InGaPAs (P3m1) | DFT-HSE06 | calculated lowest direct bandgap: 0.886 eV
pyrargyrite Ag3SbS3 (R3c), +2.4% biaxial strain in the (0001) plane, other dimensions held | DFT-PBEsol | calculated lowest direct bandgap: 1.018 eV
wurtzite boron nitride, +2% (10-10) biaxial strain | GW (G0W0@PBE) | calculated lowest direct bandgap: 9.903 eV; vs lab value: BN (hexagonal (h-BN), P63/mmc): smallest direct gap 6.4 eV (film, 300 K, photocurrent spectroscopy)
In2GaAs3 (Imm2), on the lattice of In2GaP3 | HSEsol | calculated lowest direct bandgap: 0.952 eV